First-principles data

MACE-MPA-0 (machine-learned potential) predicts that GaBNP (space group P3m1) has a lowest optical phonon at the zone centre (negative if imaginary) of 124.5 cm⁻¹. PW91 predicts that TiWAl4 (space group Amm2) has an energy of formation of -0.24 eV/atom. PBEsol predicts that Fe2Pt2PdNi3 intermetallic (space group Pmm2) has an energy of formation of -0.12 eV/atom. PBE gives zinc iron nickel oxide (ZnFeNiO4) (space group Imma) (ε_biax = +0.5% in the (100) plane) a density of states within about 0.4 eV of the Fermi level of 0.437 states/eV per atom, a largest spin moment on one atom of 1.308 μB, an energy relative to the unstrained cell of 0.394 meV/atom and a mean in-plane stress, positive in tension of 1.329 GPa. LDA gives ordered HgTe0.5S0.5 (space group R-3m) (with the lattice vectors of In2TeS) a density of states within about 0.2 eV of the Fermi level of 0.605 states/eV per atom and a mean Fermi velocity of 5.267 10⁵ m/s. r2SCAN+D3(BJ) predicts that SiBr4 (space group P21/c) (+1.5% biaxial strain in the (100) plane) has a hole mass (harmonic mean over directions) of 2.193 m_e, an energy relative to the unstrained cell of 0.513 meV/atom and a mean in-plane stress, positive in tension of 0.201 GPa. LDA gives Cu2ZnSnS4 (space group I-42m) (remark: doubtful: the gap is so narrow that the bands may be crossed or inverted) a calculated smallest direct gap of 0.121 eV. MS2 predicts that cubic GeSe (ε_biax = +1.5% in the (001) plane) has an energy relative to the unstrained cell of 4.833 meV/atom and a mean in-plane stress, positive in tension of 2.580 GPa. PBE predicts that strontium cobalt phosphide (SrCo2P4) (space group Fddd) has an energy of formation of -0.66 eV/atom. PBE gives HgZrNSb (space group P3m1) an energy of formation of 0.16 eV/atom. PBEsol gives rock-salt ZnS (space group Fm-3m) a volume of 15.8 Å³/atom. In the lab, ZnS (4-layer polytype, P63mc) shows a volume of 19.81 Å³/atom (diffraction). PET-OMAD-S (machine-learned potential) gives a 2D form of AsSbSeTe2 an energy of formation of -0.10 eV/atom. LDA predicts that ZrSiS (space group P4/nmm) (-0.5% biaxial strain in the (001) plane) has a volume of 16.1 Å³/atom. Measurements on unstrained ZrSiS (P4/nmm) find a volume of 16.86 Å³/atom (diffraction). PBE gives magnesium phosphide (Mg3P2) (space group P-3m1) an elastic constant C13 of 30.70 GPa, an elastic constant C33 of 99.30 GPa, an elastic constant C44 of 31.44 GPa, a Poisson's ratio (Hill average) of 0.296, a longitudinal speed of sound in a polycrystal of 6.602 km/s and a transverse speed of sound in a polycrystal of 3.556 km/s. GFN1-xTB (tight binding) predicts that In2AsP (space group P-4m2) (-1% uniaxial strain along [001]) has an energy relative to the unstrained cell of 0.305 meV/atom and a uniaxial stress, positive in tension of -0.354 GPa. PBE+D3 predicts that perovskite KZnF3 (space group Pm-3m) (+2% uniaxial strain along [001]) has a volume of 14.2 Å³/atom. Experimentally, unstrained KZnF3 (Pm-3m) has a volume of 13.29 Å³/atom (diffraction). PBEsol gives ordered ScTa0.5Nb0.5O4 (space group P2) (uniaxial strain ∥ [100]: +1.2%) a mean electron mass of 1.96 m_e. WC gives γ-TiCu a density of states within about 0.2 eV of the Fermi level of 0.622 states/eV per atom and a mean Fermi velocity of 3.838 10⁵ m/s. GW (G₀W₀@PBE) gives GeSi5 (space group I-4m2) (ε_biax = -1% in the (110) plane) a calculated smallest direct gap of 0.993 eV. PBE+U gives strontium nickel chromium oxide (SrNiCr3O8) (space group R-3m) a volume of 13.9 Å³/atom. SevenNet-l3i5 (machine-learned potential) gives cesium platinum gold fluoride (Cs2PtAuF6) (space group Fm-3m) an energy of formation of -1.78 eV/atom. rVV10 gives InAl2Bi3 (space group P3m1) a density of 7.934 g/cm³, a mean distance to the nearest neighbour of 3.122 Å, a lattice constant a of 3.453 Å, a lattice constant c of 16.13 Å and a mean distance from the Bi site to its first shell of neighbours of 3.470 Å. MACE-MPA-0 (machine-learned potential) gives rock-salt SnSb (space group Fm-3m) (uniaxial strain ∥ [001]: +1%) a lowest optical phonon at the zone centre (negative if imaginary) of 22.43 cm⁻¹. mBJ gives ordered Mg0.5Zn0.5S0.625Se0.375 (space group R3m) (ε_biax = -3% in the (0001) plane) a mean electron mass of 0.29 m_e.